Calculated properties

Measurements on unstrained SiC (phase not stated) find an electron mass of 0.6 m_e (mean value). GFN1-xTB (tight binding) predicts that 87R-SiC (+2.4% biaxial strain parallel to (0001), zero out-of-plane strain) has an electron band mass of 0.63 m_e.
DFT (LDA) predicts that Ag2TaNbO6 [R3] (remark: doubtful: it includes the strain energy of another functional's geometry) has an E_form of -2.19 eV/atom.
MACE-MPA-0 (machine-learned potential) gives ordered Cd0.125Zn0.875Se [P3m1] a bulk elastic modulus of 56 GPa.
DFT-PBEsol predicts that BaCe4Y4 [I4/mmm] has an E_form of 0.20 eV/atom.
DFT-r2SCAN gives Nb2AlW12 [I4/m] ([110]–[001] shear strain: +4.5%) an average nearest-neighbour interatomic distance of 2.687 angstrom, a distance from niobium to the closest atom in its first coordination shell of 2.707 angstrom and a longest Nb–neighbour distance in the first coordination sphere of 3.233 angstrom.
DFT-r2SCAN gives Co2Pd2Pt3 [Imm2] a net magnetization of 0.85 μB per atom.
MACE-MPA-0 (machine-learned potential) predicts that Gd4BiSbO4 [P4/mmm] has a bulk elastic modulus of 73 GPa.
HSE06+D3 gives rhombohedral S [R-3] a calculated minimum direct energy gap of 3.513 eV.
vdW-DF2 gives Sc3Al [Pm-3m] (using the Sc3Sn cell parameters) a C44 of 36.24 GPa, a Poisson's ratio (Voigt–Reuss–Hill average) of 0.220, a longitudinal wave velocity of the polycrystalline aggregate of 5.595 km s⁻¹, a transverse elastic wave velocity in the polycrystal of 3.351 km s⁻¹ and a Debye temperature Θ_D from the average sound velocity of 383.7 K.
In the lab, TeO2 (Pbca) at ambient pressure shows a volume of 15.36 Å³/atom (diffraction). r²SCAN+D3(BJ) predicts that β-TeO2 [Pbca] (under an applied pressure of 2 GPa) has an atomic volume of 14.5 Å³ per atom.
B3PW91 gives La2AgAs2O [C2/m] a calculated minimum direct energy gap of 0.854 eV.
DFT-PBEsol gives Ba4SbTe2Cl [I4/mmm] a wavenumber of the lowest-lying optical phonon at the Brillouin zone centre (negative if imaginary) of 33.02 cm-1.
WC predicts that ordered Al0.625Ga0.375Sb0.5As0.5 [Cm] (remark: doubtful: it includes the strain energy of another functional's geometry) has an E_form of -0.08 eV/atom.
PET-OMat-S (machine-learned potential) predicts that ordered In0.6Al0.4Sb0.4As0.6 [Imm2] ((010)-plane biaxial strain: +1%) has an energy relative to the unstrained structure of 1.616 meV per atom and a mean in-plane stress σ_∥ (positive = tensile) of 0.902 GPa.
PET-OMAD-S (machine-learned potential) gives Mg4Sn3S7 [Imm2] (remark: without LO-TO splitting) a highest optical phonon frequency at Γ of 313 cm-1.
DFT-PBEsol predicts that In3Al2P5 [P4/mmm] has a R(589 nm) of 58.95 %, an optical constant n at 589 nm of 4.135, an imaginary refractive index (589 nm) of 3.732, an optical constant n at 193 nm of 0.740 and an imaginary refractive index (193 nm) of 2.426.
SG4 gives Pd6Ni2AuSn3 [C2/m] a density of states N(E) averaged over approximately E_F ± 0.4 eV of 0.358 states/eV per atom.
SG4 gives SnPt2STe4Se [Cm] ([001]–[010] shear strain: +1.5%) a density of states N(E) averaged over approximately E_F ± 0.2 eV of 0.209 states/eV per atom.
DFT-PBEsol gives KPbF3 [Pm-3m] an atomic volume of 21.6 Å³ per atom.
DFT (LDA) predicts that BaZn7O8 [P3m1] has an electron band mass of 0.18 m_e.
r²SCAN+D3(BJ) predicts that SnH2F2 [C2/c] (remark: doubtful) has an atomic volume of 12.4 Å³ per atom.
r²SCANh predicts that LiGeBiSe3 [P3m1] (P3m1 ordered phase, 33% dissimilar pairs) has a calculated band gap of 1.49 eV.
HSEsol predicts that Bi-IV ([010] axis strained uniaxially by -1%) has a density of states N(E) averaged over approximately E_F ± 0.2 eV of 0.461 states/eV per atom, an energy relative to the unstrained structure of 0.384 meV per atom and a tension-positive uniaxial stress of -0.458 GPa.
MACE-MPA-0 (machine-learned potential) predicts that AgMnI4 [C2] (remark: not the ground state) has an atomic volume of 41.7 Å³ per atom.
DFT-HSE06 predicts that Ag2CdSiS3Te [Cm] ((001)-plane biaxial strain: +1.6%) has a longest Te–neighbour distance in the first coordination sphere of 2.820 angstrom and an ε_⊥ (normal to the (001) plane) of -2.076 %.
MN12-SX gives AgS [C2/c] a calculated band gap of 0.00 eV.
In experiments on unstrained Sc2O3 (Ia-3), the volume is 11.96 Å³/atom (diffraction). DFT-PBEsol gives Sc2O3 [Pbca] ((100)-plane biaxial strain: +3.6%) an atomic volume of 11.8 Å³ per atom.
SevenNet-l3i5 (machine-learned potential) predicts that Pd2CuSn [P4/mmm] (under an applied pressure of 4 GPa) (remark: without LO-TO splitting) has a highest optical phonon frequency at Γ of 193 cm-1.
DFT-r2SCAN predicts that Hf2Ge [I4/mcm] (+1.6% biaxial strain in the (110) plane, other dimensions held) has an average nearest-neighbour interatomic distance of 2.796 angstrom, a distance from hafnium to the closest atom in its first coordination shell of 2.839 angstrom and a longest Hf–neighbour distance in the first coordination sphere of 3.582 angstrom.
DFT (LDA) gives TaMn2Ga [P4/mmm] a density of states N(E) averaged over approximately E_F ± 0.2 eV of 0.768 states/eV per atom, a Fermi-surface average of v_F of 2.441 10⁵ m/s, a spin polarization ratio near the Fermi energy of -60.99 %, a largest atomic spin magnetic moment of 1.008 Bohr magnetons, a MAE per atom (> 0 for easy axis) of 0.228 meV per atom and a uniaxial magnetocrystalline anisotropy constant K_u (positive for easy axis) of 2.878 MJ/m³.
SevenNet-0 (machine-learned potential) predicts that BeHg3STe3 [R3m] has a wavenumber of the lowest-lying optical phonon at the Brillouin zone centre (negative if imaginary) of 15.84 cm-1.
MVS gives Ag2SiTe3 [Cm] a density of states N(E) averaged over approximately E_F ± 0.4 eV of 0.304 states/eV per atom.